DFT results

| formula | space group | case | functional | remark | theoretical E$_{g}$ [eV] | observed |
|---|---|---|---|---|---|---|
| InGa$_{2}$P$_{3}$ | Cmc2$_{1}$, no. 36 | biaxial ε$_{∥}$ = +2.4%, (100) plane | DSH | - | 1.8 | - |
| TaNb$_{2}$Si$_{3}$C$_{6}$ | P3m1, no. 156 | with the lattice vectors of TaTi$_{2}$Si$_{3}$C$_{6}$ | PBEsol | - | 0.0 | - |
| TiNiSi | P6$_{3}$mc, no. 186 | - | LDA | - | 0.0 | - |
| SrCa2NSb | P4/mmm | - | LDA | doubtful: the gap is so narrow that the bands may be crossed or inverted | 0.1 | - |
| NaLuO$_{2}$ | P6$_{3}$/mmc, no. 194 | +2% uniaxial deformation along [1-100] | B1WC | - | 4.9 | - |
| Al$_{2}$PAs | R-3m, no. 166 | biaxial ε$_{∥}$ = +0.8%, (0001) plane | HSE06 | - | 0.0 | - |
| CsCu$_{2}$VS$_{4}$ | Ama2, no. 40 | - | LDA | - | 1.1 | - |
| B2 MnPd | - | +2% biaxial strain parallel to (110), zero out-of-plane strain | HISS | not the ground state | 0.0 | unstrained MnPd (P4/mmm): band gap 0 eV (metallic, no gap) |
| Nb3Rh | Pm-3n | +0.5% uniaxial strain along [110] | r2SCAN | - | 0.0 | unstrained Nb3Rh (Pm-3n): band gap 0 eV (a metal, no gap) |
| CuAl2-type FeSn$_{2}$ | - | - | HSE06 | not the ground state | 0.0 | - |
| MoWS$_{6}$ | C2/m, no. 12 | - | HSE06 | - | 0.0 | - |
| Y$_{2}$Sc$_{2}$Sn$_{2}$N | I4/mmm, no. 139 | - | HISS | - | 0.0 | - |
| Mg$_{2}$HfZrCu$_{4}$ | P4/mmm, no. 123 | - | HSE06 | - | 0.0 | - |
| Ga$_{3}$SnCN$_{3}$ | Pm, no. 6 | - | DD-r²SCANH | - | 2.0 | - |
| AgRu$_{2}$ | I4/mcm, no. 140 | - | HSE06 | - | 0.0 | - |
| GaAl$_{3}$N$_{4}$ | R3m, no. 160 | at 4 GPa | LDA | - | 2.9 | GaAl3N4 (alloy, P63mc): band gap 5.2 eV (film, doped, 295 K, photoluminescence) |
| Al$_{2}$ZrO$_{5}$ | Cmcm, no. 63 | - | GW (G₀W₀@r²SCAN) | - | 7.2 | - |
| AgCu$_{2}$Sn | P4mm, no. 99 | - | PBEsol | - | 0.0 | - |
| AgInTe2 | I-42d | at 1.5 GPa | LDA | doubtful: the gap is so narrow that the bands may be crossed or inverted | 0.0 | AgInTe2 (I-42d) at ambient pressure: band gap 1.04 eV |
| WNb | Fd-3m, no. 227 | - | HSE12s | - | 0.0 | - |
| CaRuNiGa$_{2}$ | I-4m2, no. 119 | - | HSE06 | - | 0.0 | - |
| Sn4HgSeTe4 | R3m | - | r2SCAN | - | 0.0 | - |
| Sc$_{2}$TiRh$_{3}$ | P4/mmm, no. 123 | - | HISS | - | 0.0 | - |
| MgAg$_{2}$SnS$_{4}$ | P-42m, no. 111 | - | HSE06 | - | 1.6 | - |
| TiRu$_{2}$CN$_{2}$ | P-3m1, no. 164 | - | HSEsol | - | 0.0 | - |
| LaRh$_{2}$Si$_{2}$N | I4/mmm, no. 139 | - | HISS | - | 0.0 | - |
| InAl$_{3}$As$_{4}$ | P-43m, no. 215 | - | HSE06 | - | 2.2 | - |
| NaGaO$_{2}$ | I-42d, no. 122 | biaxial ε$_{∥}$ = -2%, (100) plane | HSE06 | - | 4.6 | - |
| KMgCuS2 | P2/c | at 3 GPa | HISS | - | 3.8 | - |
| Ga$_{2}$Al$_{3}$P$_{4}$As | Imm2, no. 44 | - | GW (G₀W₀@r²SCAN) | - | 2.2 | - |
| In5GaSb6 | P31m | - | HSE06 | - | 0.3 | - |
| paramontroseite VO$_{2}$ | - | biaxial ε$_{∥}$ = -2.4%, (010) plane | PBEsol+U | - | 0.0 | unstrained VO2 (monoclinic): band gap 0.7 eV (semiconducting phase below 67 C) |